WC gives trigonal ordered Rb0.5Li0.5AgTe (space group P-3m1, #164) a V/N of 27.0 Å³ per atom.
PET-OMat-S (machine-learned potential) gives GaAl2As3 (space group P3m1) (+2.4% biaxial strain in the (11-20) plane) a V/N of 24.5 Å³ per atom.
mBEEF predicts that rhombohedral Ta2Co3Ni (space group R-3m, #166) has a V/N of 12.1 Å³ per atom.
MS-B86bl gives tetragonal CaInN (space group P4/nmm, #129) a V/N of 18.7 Å³ per atom.
r²SCAN+D3(BJ) predicts that tetragonal Nb3S2 (space group I4/mmm, #139) has a V/N of 16.9 Å³ per atom.
MS2 gives zinc-blende AlAs (space group F-43m) a V/N of 23.0 Å³ per atom. In the lab, it shows a volume of 22.67 Å³/atom (diffraction).
r²SCAN predicts that Ba2V3O9 (space group P21) (-0.5% biaxial strain in the (001) plane) has a V/N of 14.8 Å³ per atom. Experiment gives unstrained Ba2V3O9 (P21) a volume of 14.70 Å³/atom (diffraction).
GGA-PBEsol predicts that monoclinic Ba2Sn3O8 (space group C2/m, #12) has a V/N of 16.1 Å³ per atom.
GGA-PBEsol predicts that MgCd2Zn2O5 (space group R3m) (-1% biaxial strain in the (10-10) plane) has a V/N of 13.3 Å³ per atom.
PET-OMat-S+D3(BJ) (machine-learned potential) predicts that tetragonal AgZn2GaSe4 (space group I-42m, #121) (+1.2% uniaxial strain along [110]) has a V/N of 23.7 Å³ per atom.
SCAN gives cubic AuLi3 (space group Pm-3m, #221) a V/N of 14.8 Å³ per atom. Measurements on AuLi3 (Fm-3m) find a volume of 15.64 Å³/atom (diffraction).
HSE gives hexagonal WCu2 (space group P6/mmm, #191) a V/N of 13.0 Å³ per atom.
MS-B86bl predicts that wurtzite GaP (+0.5% biaxial strain in the (11-20) plane) has a V/N of 20.8 Å³ per atom. Measurements on unstrained GaP (F-43m) find a volume of 20.24 Å³/atom (diffraction).
GFN1-xTB (tight binding) predicts that hexagonal ordered Si0.5Ge0.5 (space group P-6m2, #187) (+1% biaxial strain in the (0001) plane) has a V/N of 23.5 Å³ per atom.
r²SCAN predicts that orthorhombic ordered Cs0.5Rb0.5PbBr3 (space group Pmn21, #31) has a V/N of 37.3 Å³ per atom.
SCAN+rVV10 gives orthorhombic CaMg2S3 (space group Immm, #71) a V/N of 19.3 Å³ per atom.